First-principles data

Within hybrid DFT (HSE06), MgAs4 in P41212 is found to have a calculated min. direct gap of 1.48 eV and a calculated Eg (with SOC) of 1.42 eV.

V2MnRb2O7 in P42/mnm was studied in r2SCAN+U, where its calculated min. direct gap equals 2.74 eV.

Measurements on ThNF (R-3m) find a band gap of 3.0 eV (approximate experimental value). thorium nitride fluoride in R-3m was studied in hybrid DFT (HSE06), where its calculated min. direct gap equals 3.29 eV and its calculated Eg (with SOC) equals 3.26 eV.

Within hybrid DFT (HSE06), Cd2SnGeP4 in I-4 is found to have a calculated min. direct gap of 1.47 eV.

LaC2IO6 in C2/c was studied in hybrid DFT (HSE06), where its calculated min. direct gap equals 4.37 eV.

Within r2SCAN+rVV10, GeSiS4 in I-4 is found to have a calculated min. direct gap of 2.99 eV.

AlGaAg2Se4 in I-4 was studied in DFT (r2SCAN), where its calculated min. direct gap equals 1.30 eV.

GaGeO3 in P-31m was studied in hybrid DFT (HSE06), where its calculated min. direct gap equals 4.00 eV, its calculated Eg (with SOC) equals 3.91 eV, its D_calc equals 5.08 g/cm3 and its energy above the convex hull of competing phases equals 33 meV atom⁻¹.